L12 Al₃Sc (Pm3̄m) was studied in DFT (r2SCAN), where its bulk modulus (K) equals 94 GPa, its shear elastic modulus equals 80 GPa and its Young modulus equals 186 GPa. Experimentally, it has a bulk modulus of 91.5 GPa (L12 ordered cubic, 298 K), a shear modulus of 68 GPa and a Young's modulus of 166 GPa (L1_2, 298 K).